DFT results

When the (10-10) facet of La3RuIn (P6_3/mmc) (13.0 Å thin film) is calculated with HSEsol, the computed band gap is 0.00 eV.
When the (001) facet of PbAl2TiO6 (C2/c) (11.1 Å thin film) is calculated with HSEsol+SOC, the computed band gap is 3.94 eV.
Measurements on BaAg2GeS4 (tetragonal, I-42m) find a band gap of 2.02 eV. We ran HSE12 on BaAg2GeS4 (I222) and found that its computed band gap is 2.01 eV.
We ran DFT-PBEsol on Ti3Pt4Bi4 (I-42m) and found that its computed band gap is 0.25 eV.
When the (100) facet of B2NP (Pmn2_1) (4.3 Å thin film) is calculated with DFT-PBEsol, the computed band gap is 0.74 eV.
We ran HISS on the (11-20) surface of MgCd2ZnS4 (R3m) (10.0 Å film) and found that its computed band gap is 3.53 eV.
We ran DFT-HSE06 on the (10-10) facet of AlGeO3 (P-31m) (8.4 Å thin film) and found that its computed band gap is 4.59 eV.
We ran HSE12+SOC on a (100) film of SrMgAg (about 9 Å thick (on the ordered crystal's own axes), with Cd for the outermost Ag) and found that its computed band gap is 0.00 eV.
We ran DFT-HSE06 on Pd8SnSb2 (C2/m) and found that its computed band gap is 0.00 eV.
When the (10-10) facet of Ti2N (P-31m) (11.8 Å thin film) is calculated with DFT-HSE06, the computed band gap is 0.00 eV.
When the (11-20) facet of RaO (P6_3/mmc) (7.8 Å thin film) is calculated with DFT-r2SCAN, the computed band gap is 1.34 eV.
We ran DFT-HSE06 on the (100) facet of Ti2TaAl9 (C2/m) (20.5 Å thin film) and found that its computed band gap is 0.00 eV.
We ran r2SCAN+rVV10 on Sc3RuCoAl2Ga2 (Pm) and found that its computed band gap is 0.00 eV.
We ran DFT-HSE06 on the (110) facet of Ag2Cu (P4/nmm) (8.0 Å thin film) and found that its computed band gap is 0.00 eV.
We ran GW (G0W0 from PBEsol) on Ga8SeS7 (Cm) and found that its computed band gap is 2.19 eV.
We ran DFT-HSE06 on the (100) facet of Ti2IrSi2 (P4/mbm) (6.1 Å thin film) and found that its computed band gap is 0.00 eV.
When Co2Cu5Al (Pmm2) is calculated with DFT-PBEsol, the computed band gap is 0.00 eV.
We ran rVV10 on an isolated sheet of GaAl2Te3 (C2/m) (1-layer) and found that its computed band gap is 1.55 eV.
We ran HISS on a (100) surface slab of PtZn3 (about 8 Å thick, with palladium in place of the outermost platinum) and found that its computed band gap is 0.00 eV.
We ran DFT-HSE06 on the (100) facet of Fe4CoPt3 (I4/mmm) (3.8 Å thin film) and found that its computed band gap is 0.00 eV.
When SrZn2 (P6/mmm) is calculated with DFT-r2SCAN, the computed band gap is 0.00 eV.
When In4PAs3 (Pmn2_1) is calculated with HISS, the computed band gap is 0.90 eV.
We ran DFT-HSE06 on MnFe5Ni4 (Pmmm) and found that its computed band gap is 0.00 eV.
Experimentally, SrZnO2 (Pnma) has a band gap of 3.95 eV (nanostructure, optical absorption edge). We ran DFT-HSE06 on SrZnO2 (P3_121) and found that its computed band gap is 3.86 eV.